Formula	Symmetry	System	expt.	Functional	Result
Pb2HgBa4	R-3m	same cell size and shape as Sr4HgPb2	-	DFT-HSE06	computed smallest direct gap 0.618 eV
C4H8N3O4P	P1	under 4.5 GPa	-	DFT-r2SCAN	computed smallest direct gap 3.596 eV
GaAlSe3	Cmc21	+2.4% biaxial strain in the (010) plane	-	HSE06+D3(BJ)	computed smallest direct gap 2.307 eV
BaSF	C2/m	-	band gap 2.7 eV (optical reflectance)	DD-RSH-CAM	computed smallest direct gap 4.828 eV
Pd2La2O7	Fd-3m	-	-	DFT-HSE06	computed smallest direct gap 2.614 eV; hole mass (harmonic mean over directions) 1.746 m_e
ordered In0.125Ga0.375Al0.5As	C2	under 4.5 GPa	-	DFT-HSE06	computed smallest direct gap 1.808 eV; hole mass (harmonic mean over directions) 0.221 m_e
Al4Ga2N3P3	Cm	-	-	HSEsol	computed smallest direct gap 1.174 eV
Ga4BP5	R3m	-	-	DFT-HSE06	computed smallest direct gap 1.416 eV